Computed values

Crystal	Case	Theory	Remark	Result	observed
ScBCO	sheet, on the lattice of GaBCO	r²SCAN	doubtful	IP 4.89 eV	-
2H beta-gallium selenide	at 0.5 gigapascals	DFT-LDA	without LO-TO splitting	maximum zone-center phonon frequency (no LO-TO splitting) 320 cm-1	GaSe (hexagonal layered (beta), P63/mmc) at ambient pressure: highest zone-centre phonon 306.4 cm⁻¹ (single crystal, Raman scattering)